Simulation summary

r²SCAN+rVV10 predicts that the (0001) surface of MgAl2S4 (space group R-3m) has a valence band maximum below the vacuum level of 5.60 eV. DFT-r2SCAN predicts that the (021) facet of CaAl2O4 (calcium monoaluminate) (space group Pmmn) has a valence band maximum below the vacuum level of 5.43 eV. DFT-r2SCAN gives the (11-24) surface of NiAs-type MgS (space group P63/mmc) a valence band maximum below the vacuum level of 5.60 eV. r²SCAN+rVV10 predicts that the ordered CaTe0.25S0.75 (20-1) surface (space group P2_1/m) has a valence band maximum below the vacuum level of 4.12 eV. DFT-r2SCAN gives the PdAsO4 (10-1) surface (space group P2/m) a valence band maximum below the vacuum level of 7.02 eV. r²SCAN+rVV10 predicts that the BaYAuTe3 (011) surface (space group Cmcm) has a valence band maximum below the vacuum level of 4.76 eV. DFT-r2SCAN gives the tetragonal strontium titanium trioxide (100) surface a valence band maximum below the vacuum level of 6.51 eV. As measured, SrTiO3 (cubic perovskite, Pm-3m) has an ionisation energy of 7.5 eV ((001) face, photoelectron spectroscopy). DFT-PBEsol predicts that the (0001) surface of Zr3N4 (space group R-3m) has a valence band maximum below the vacuum level of 5.87 eV. r²SCAN+rVV10 gives the SrHfSiO5 (100) surface (space group C2/c) a valence band maximum below the vacuum level of 6.35 eV. DFT-r2SCAN gives the Ba4WO7 (100) surface (space group C2/c) a valence band maximum below the vacuum level of 3.09 eV. r²SCAN+rVV10 gives the (110) surface of CuSi2N3 (space group Cmc21) a valence band maximum below the vacuum level of 4.54 eV. r²SCAN+rVV10 predicts that the Os2As2TeSe (100) surface (space group P2_1) has a valence band maximum below the vacuum level of 5.11 eV. DFT-r2SCAN gives the (010) surface of Be2BPN4 (space group P21/c) a valence band maximum below the vacuum level of 6.40 eV. r²SCAN+rVV10 predicts that the Rb3VSe4 (010) surface (space group Pnma) has a valence band maximum below the vacuum level of 3.92 eV. r²SCAN+rVV10 gives the MgInAlS4 (100) surface (space group Pnma) a valence band maximum below the vacuum level of 6.92 eV. DFT-r2SCAN gives the (110) surface of NaTiSi2O6 (space group C2/c) a valence band maximum below the vacuum level of 3.61 eV.